Computed values

[DFT (r2SCAN)] niobium(V) oxide (Nb₂O₅) (space group #55): cell volume per atom = 17.1 Å³/atom; vs expt.: Nb2O5 (C2/c): volume 11.91 Å³/atom (diffraction)
[DFT (r2SCAN)] Fe6GaBi (space group P-6m2), spins alternating (0001) planes: cell volume per atom = 13.9 Å³/atom